* ScVAsPO8 in Cm, monoclinic: PBEsol largest atomic spin magnetic moment 1.398 μB, energy of mixing ΔE_mix (reference states: ScVP2O8 and ScVAs2O8, both in space group C2/m) 6.622 meV atom⁻¹
* Sc4BiSe3 in Pmmm, neutral Se interstitial, 32-atom cell: HSE06 mean density of states in a window of roughly ±0.4 eV centred on EF 0.397 states/eV per atom
* B-tantala in C2/c, monoclinic, neutral H interstitial (H_i), 28-atom cell, Ta-rich: HSE06 (remark: doubtful: it includes the strain energy of another functional's geometry) formation enthalpy 1.08 eV
* Ni5O8 in R-3m, rhombohedral, neutral O self-interstitial (O_i), 26-atom cell: PBEsol (remark: doubtful: the cells may be in different spin or electronic states, so their differences needn't come from the stated change) mean density of states in a window of roughly ±0.4 eV centred on EF 0.427 states/eV per atom, spin polarisation of the electronic states near the Fermi level 8.38 %, largest atomic spin magnetic moment 1.398 μB
* Hf2PtSe3Te3 in Cm, monoclinic, isolated sheet, 2 layers: r²SCAN+D3(BJ) (remark: doubtful: the cells may differ in a second way, such as a distortion that only some of them made, so their differences needn't come from the stated change) IP 4.98 eV
* VB3 in C2/m, (001) surface, 16.5 Å film: r2SCAN surface energy per unit area 3.66 J/m2
* HfSn2S2Te2Se2 in Cm, monoclinic: r²SCAN+D3(BJ) calculated E_gap 0.00 eV
* (001)-oriented potassium uranate surface in I4/mmm, tetragonal, 13.2 Å film: HSEsol calculated E_gap 3.99 eV
* Ruddlesden-Popper barium orthostannate: SOGGA calculated maximum gap around the Fermi energy 2.809 eV, calculated energy separation between the highest filled and lowest empty states 2.809 eV
* CaPdSeO6 in P312, trigonal, neutral O-site vacancy (V_O), 27-atom cell, from the pure elements: r²SCAN+D3(BJ) formation enthalpy 2.55 eV
* TiGaF6 in R-3, rhombohedral: PBEsol+DMFT largest long-lived d-shell local moment in the paramagnetic state 0.985 μB, max. d-shell μ_inst 1.193 μB
* Sn3Ge2SiN8 in Cm, monoclinic, neutral Ge on the Sn site (Ge_Sn) (4-fold site), 28-atom cell, from the pure elements: r²SCAN+D3(BJ) formation enthalpy -0.19 eV
* (10-10)-oriented HfNiGe surface in P63mc, hexagonal, 7.0 Å film: BEEF-vdW (remark: doubtful: it includes the strain energy of another functional's geometry) surface energy per unit area 2.11 J/m2
* ScCo2ZnGe2 in P-3m1, trigonal, Ni incorporated on the Co sublattice (Ni_Co), 1 in 12: HSE06 energy of substitution -0.83 eV
* silver thiophosphate in Pmn21, orthorhombic, Ga incorporated on the Ag sublattice (Ga_Ag) (site 1 of 2), 1 in 12: LMBJ calculated maximum gap around the Fermi energy 2.566 eV, calculated energy separation between the highest filled and lowest empty states 2.566 eV [expt.: undoped Ag3PS4 (Pmn21): band gap 2.43 eV (powder, diffuse reflectance)]
* Mg2Cd3Se2Te3 in Imm2, orthorhombic: PET-MAD-S 1.6+D3(BJ) (machine-learned potential) heat of formation -0.84 eV per atom